Task: estimate the WC result for cubic PbZrO3 (#221) (under 5 GPa).
Answer: volume 14 Å³ per atom
When PbZrO3 (Pbam) at ambient pressure is measured, the volume is 14.25 Å³/atom (300 K, diffraction).